formula & space group & case & theory & remark & max. atomic spin moment m$_s$ [Bohr magnetons] & observed \\
\hline
Ti$_3$CoS$_6$ & R$\bar{3}$ & neutral vacancy on the Ti sublattice (site 1 of 2), 30-atom simulation cell & DFT-r2SCAN & - & 1.727 & - \\
DySBr & Pmmn & two-dimensional (2D) nanosheet, 2 monolayers & HSE06+D3(BJ) & - & 4.925 & - \\
CuP2O4H4 & P21/c & - & PBEsol+D3(BJ)+U & - & 0.739 & - \\
Cs$_4$RhO$_4$(010) surface & C2/m & thickness t = 9.9 Å & HISS & - & 1.629 & - \\
AgCrP$_2$S$_6$ & P2/c & two-dimensional (2D) nanosheet, 1L & DFT-HSE06 & not the ground state & 2.978 & - \\
orthorhombic Cd$_2$SnO$_4$ & - & Ru on the Sn site, 1 in every 4 substituted & DFT-PBEsol & doubtful: differences from other cells or methods may come from unequal k-meshes, smearings or other settings & 1.220 & - \\
Mg$_4$Ag$_8$Ga$_4$OF$_{27}$ & Pm & - & DFT-r2SCAN & - & 0.352 & - \\
CrPd$_2$O$_6$ & C2/m & - & N12 & - & 1.973 & - \\
VSn4S5Se5 & P3m1 & neutral Sn vacancy (site 3 of 4), 45-atom cell & rVV10 & doubtful: the cells may differ in a second way, such as a distortion that only some of them made, so their differences needn't come from the stated change & 1.448 & - \\
K$_2$MnI$_5$(100) surface & I4mm & thickness t = 4.2 Å & TM & - & 3.844 & - \\
Cu$_2$SnSiF$_{12}$ & P$\bar{1}$ & - & B3PW91 & - & 0.860 & - \\
Cr$_2$Se$_2$ClI & Pmm2 & - & DFT (LDA) & - & 2.996 & - \\
CsInVCl$_6$(11$\bar{2}$0) surface & P312 & thickness t = 13.0 Å & DFT-PBEsol & not the ground state & 2.388 & - \\
KAgRuCl$_6$ & P312 & - & LAK & - & 1.323 & - \\
Hf$_2$TiVO$_8$ & Pmmm & - & AK13 & - & 1.111 & - \\
Ca$_2$NiO$_4$ & Fd$\bar{3}$m & - & DFT-HSE06 & - & 2.072 & - \\
Ga$_6$NP$_2$As$_3$ & C2 & neutral As interstitial, 36-atom simulation cell & Hartree-Fock & - & 0.187 & - \\
CsLiMnTe2 & I-4m2 & - & AM05 & not the ground state & 4.582 & - \\
CrBO4 & I-4 & - & WC & - & 0.915 & - \\
MgPSe$_3$ & - & Si on the P site in a sheet, 12.5% Si doping & DFT-r2SCAN & - & 0.076 & - \\
HfVS$_2$Te$_2$ & P2/m & two-dimensional (2D) nanosheet, 1L & HSEsol & - & 1.709 & - \\
Co$_2$AgAl$_2$ & R3m & - & r2SCAN+rVV10 & - & 1.659 & - \\
NaCu2H2Se2O10 & C2/m & - & MS-B86bl & - & 0.345 & - \\
TaMnFeSn(110) surface & F$\bar{4}$3m & thickness t = 10.7 Å & DFT-PBEsol & - & 2.910 & - \\
PdCoGe & P$\bar{6}$2m & Fe on the Co site, 1 in every 9 substituted & SOGGA & not the ground state & 2.863 & - \\
Sn$_2$Nb$_2$O$_7$ & C2/m & Ga on the Sn site, 25% Ga doping & DFT-PBEsol & doubtful: differences from other cells or methods may come from unequal k-meshes, smearings or other settings & 0.186 & - \\
Co6Pd & I4/mmm & (100) surface, 5.1 Å film & DFT-PBEsol & - & 1.927 & - \\
CuZn2P2O8 & P-1 & (001) surface, 18.4 Å film & DFT-HSE06 & - & 0.775 & - \\
MnCo$_3$ & R$\bar{3}$m & - & DFT-PBEsol & doubtful: the cells may be in different spin or electronic states, so their differences needn't come from the stated change & 2.271 & Co0.75Mn0.25 (alloy, Fm-3m): ordered moment 0.6 μB (for Co, average moment) \\
Ga$_2$Ge$_2$O$_7$ & P2$_1$/c & Cr on the Ge site, 1 in every 8 substituted & DFT-r2SCAN & doubtful: two programs disagree under PBEsol & 1.566 & - \\
MnBiS$_2$Cl & Pnma & - & DFT-PBEsol & not the ground state & 4.305 & - \\
ScVCr2O6 & R3 & - & DFT-r2SCAN & doubtful: the cell isn't fully relaxed & 2.531 & - \\